Formula; Symmetry; Method; Strength of the strongest infrared line [km/mol per formula unit]; Strength per volume of all the infrared lines [km/mol per Å³]; Share of the strongest infrared line in the strength of all [%]; Highest vibration at Γ, without the longitudinal shift [cm⁻¹]; observed
iron(II) oxide (FeO); C2/c; r²SCAN+U; 438; 61.96; 34; 522; FeO (rock salt, Fm-3m): highest zone-centre phonon 320 cm⁻¹ (inelastic neutron scattering)